Computed values

r²SCAN predicts that AlAs2B (P-4m2, No. 115) (-0.75% (001) biaxial strain) has a calculated direct band gap of 0.850 eV.
GGA-PBEsol gives As3Nb3PSb2Ta3 (C2, No. 5) (-2.25% (001) biaxial strain) a volume of 17.4 Å³ per atom.
rSCAN gives Ca5O6Sr (C2/m, No. 12) a calculated direct band gap of 4.314 eV.
optB86b-vdW gives tetragonal PdO (P42/mmc) (+1% uniaxial strain along [001]) an energy difference ΔE with respect to the unstrained lattice of 0.632 meV per atom and a longitudinal stress in uniaxial tension (+) or compression (−) of 1.723 GPa.
GGA-PBEsol predicts that AgAlGaLiS4 (I-4, No. 82) has a compression modulus of 60 GPa.
GGA-PBEsol gives CdHg2Se5Zn2 (R3m, No. 160) a lowest Γ-point phonon frequency excluding acoustic modes (imaginary reported as negative) of 18.80 1/cm.
PET-OMat-S (machine-learned potential) predicts that GaIn4P2Sb3 (R3m, No. 160) (+0.8% (0001) biaxial strain) has a lowest Γ-point phonon frequency excluding acoustic modes (imaginary reported as negative) of 24.27 1/cm.
HSE gives trigonal barium silicide (-1.5% (10-10) biaxial strain) a volume of 24.8 Å³ per atom. In the lab, unstrained BaSi2 (P-3m1) shows a volume of 25.20 Å³/atom (diffraction).
MACE-MPA-0 (machine-learned potential) gives LaYInCd (F-43m) a ΔEf of -0.44 eV per atom.
r²SCAN gives AsLa3P4Sc2 (Immm, No. 71) a density ρ of 4.723 g/cc, a mean NN distance of 2.845 Å, a cell length a of 4.108 Å, a b-axis lattice constant of 5.882 Å, a cell parameter along the c axis of 20.53 Å and an average distance from La to its 6 nearest neighbors of 2.959 Å.
PBEsol+D3 gives AlAuS2 (C2/c, No. 15) (+0.75% (001) biaxial strain) an energy difference ΔE with respect to the unstrained lattice of 0.844 meV per atom and a ⟨σ∥⟩ (tension positive) of 1.063 GPa.
GAM gives Cd4MgTe5 (R-3m, No. 166) a volume of 31.1 Å³ per atom.
AM05 predicts that Cu2Ga2Se5Zn (Cm, No. 8) has a calculated Eg of 0.00 eV.
HSE gives RhAl3 (Pm-3n) a ΔEf of -0.75 eV per atom.
PET-OMAD-S (machine-learned potential) gives N7PSn4 (R3, No. 146) an arithmetic mean of the Voigt and Reuss shear moduli of 101.2 GPa, a VRH Young's modulus of 240.5 GPa, a maximum phonon frequency at Γ (simulation cell) of 830.3 1/cm, a ΔE_mix vs. Pa-3 SnN2 and Pa-3 SnP2 of 116.1 meV per atom, a νH of 0.189 and a longitudinal acoustic velocity (polycrystalline average) of 6.209 km s⁻¹.
r²SCAN gives Al3CuPtRu (Amm2, No. 38) a calculated Eg of 0.00 eV.
GGA-PBEsol predicts that MgNb2Ni3 (P4/mmm, No. 123) (-1.6% (001) biaxial strain) (remark: without LO-TO splitting) has a highest Γ-point phonon frequency of 293 1/cm.
LDA gives Br3Ca3P (Pm-3m, No. 221) (uniaxial strain ∥ [001]: -1.5%) (remark: without LO-TO splitting) a highest Γ-point phonon frequency of 264 1/cm.
GGA-PBEsol predicts that RbNaTeBr6 (P312) has a volume of 38.2 Å³ per atom.
DD-r2SCANH predicts that ZnGeO3 (zinc metagermanate) (Amm2, No. 38) has a calculated direct band gap of 5.217 eV.
PET-OMat-S (machine-learned potential) predicts that Al4Cu5Ta (P4/mmm, No. 123) (remark: without LO-TO splitting) has a highest Γ-point phonon frequency of 308 1/cm.
LDA predicts that BiO2 (dibismuth tetroxide) (C2/c, No. 15) has a calculated direct band gap of 1.158 eV. In experiments on BiO2 (C2/c), the optical gap is 2.0 eV (monoclinic, powder, UV-Vis diffuse reflectance).
rMS-RPBEl predicts that Ti2Rh4Ni2B (I4/mmm) (remark: doubtful: it includes the strain energy of another functional's geometry) has a ΔEf of -0.66 eV per atom.
r2SCAN-L predicts that IrTa (I41/amd, No. 141) has a ΔEf of -0.52 eV per atom.
HSE predicts that MgSe7Zn6 (R3m, No. 160) has a calculated Eg of 2.49 eV.
GGA-PBEsol predicts that GeSi2 (I-4m2, No. 119) (uniaxial strain ∥ [001]: +1.2%) has a calculated direct band gap of 0.551 eV.
r²SCAN predicts that Ga3P2Sb (I-4m2, No. 119) (+2.4% (001) biaxial strain) has a volume of 23.5 Å³ per atom.
optB88-vdW predicts that HfO2Zr (P321, No. 150) has a volume of 12.7 Å³ per atom.
PET-OMat-S (machine-learned potential) predicts that indium monoantimonide-IV (Cmcm, No. 63) (uniaxial strain ∥ [100]: +2.4%) (remark: doubtful: it relaxed to a cell whose proportions differ from the given one's by over 8%) has an energy difference ΔE with respect to the unstrained lattice of 4.428 meV per atom and a longitudinal stress in uniaxial tension (+) or compression (−) of 1.893 GPa.
rVV10 predicts that Bi3SbSe2Te4 (R3m, No. 160) (uniaxial strain ∥ [1-100]: +0.75%) (remark: without LO-TO splitting) has a highest Γ-point phonon frequency of 158 1/cm.
GGA-PBEsol gives Hf4HgPt4Zn3 (P-1, No. 2) a compression modulus of 173 GPa.
r²SCAN predicts that PbSi3 (C2/m, No. 12) has a cell length a of 13.60 Å, a b-axis lattice constant of 4.093 Å, a cell parameter along the c axis of 7.091 Å, a density ρ of 4.971 g/cc, a mean NN distance of 2.426 Å and a conventional unit cell angle β of 99.29 degrees.